First-principles data

| Compound | Symmetry | System | Theory | Remark | Highest phonon wavenumber at q = 0 (without LO–TO splitting) [cm⁻¹] | expt. |
|---|---|---|---|---|---|---|
| Al1 Au3 Sc4 | R3̄m | external pressure of 3 GPa | DFT (r2SCAN) | without LO-TO splitting | 296 | - |
| trigonal BaSi2 | P-3m1 | +2.4% uniaxial strain along [0001], other dimensions held | PET-OMat-S (machine-learned potential) | without LO-TO splitting | 390 | BaSi2 (orthorhombic, Pnma): highest zone-centre phonon = 486 cm⁻¹ (film, Raman microscopy) |